DFT results

Compound  Space group  Case  Functional  Remark  Result  expt.
HfZrSi4  Pmma, no. 51  (100) slab, d_slab = 7.3 Å  LDA  -  density of states within about 0.2 eV of the Fermi level 0.415 states/eV per atom  -
KNaSe  F-43m  -  r²SCAN  -  theoretical widest gap near the Fermi level 2.550 eV; theoretical gap between filled and empty levels 2.550 eV  -
TaVWSi6  I4mm, no. 107  (110) slab, d_slab = 6.8 Å  BLYP  -  density of states within about 0.2 eV of the Fermi level 0.817 states/eV per atom  -
Ta5NbN6  Pm, no. 6  substitutional vanadium impurity at the tantalum site (site 1 of 5), substituted fraction x = 1/10  GGA-PBEsol  -  density of states within about 0.4 eV of the Fermi level 0.141 states/eV per atom  -
Be3CdS3Se  R3m, no. 160  (11-20) slab, d_slab = 5.4 Å  r²SCAN  -  electron affinity 3.8 eV  -
Pb2SnS2Se  Cm, no. 8  -  SevenNet-0 (machine-learned potential)  -  formation energy -0.5 eV per atom  -
RhB  P63/mmc  (10-10) surface, 5.8 Å film  GGA-PBEsol  -  work function 4.5 eV  -
BeSiP2  -  (11-20) slab, roughly 11 angstroms thick, using the ordered phase's crystallographic axes, outermost phosphorus atoms replaced by antimony  HSE03  -  electron affinity 4.6 eV  -
low cristobalite (SiO2)  -  -  GGA-PBEsol  -  theoretical smallest direct gap 5.587 eV  SiO2 (P42/mnm): optical gap 8.75 eV (single crystal, 290 K, optical absorption threshold)
WMoSe4  P-6m2, no. 187  neutral vacant molybdenum site, 24-atom simulation cell, with respect to the elemental phases  LDA  doubtful: it includes the strain energy of another functional's geometry  formation energy 5.3 eV  -
HfSSe  C2/m, no. 12  two-dimensional crystal, 2L  r2SCAN+rVV10  -  ionization potential 6.2 eV  -
TiS  P6_3/mmc, no. 194  (10-10) slab, d_slab = 8.3 Å  MACE-MPA-0 (machine-learned potential)  -  surface energy 0.9 J/m²  -
BSb  F-43m, no. 216  (110) slab, d_slab = 3.7 Å  GGA-PBEsol  -  electron affinity 4.2 eV  -
δ′-Ti2N  -  (001) slab, d_slab = 6.7 Å  GGA-PBE  -  mean distance to the nearest neighbour 2.053 Å; distance between the film's outermost nuclei 4.685 Å; shortest distance between two atoms 1.996 Å  -
Zr3Cd  -  (111) slab, approximately 8 Å thick, with Tl on the outermost Cd sites  GGA-PBE  -  density of states within about 0.2 eV of the Fermi level 1.690 states/eV per atom  -
InGaAlN3  P3m1, no. 156  -  LDA  doubtful: it includes the strain energy of another functional's geometry  formation energy -0.8 eV per atom  -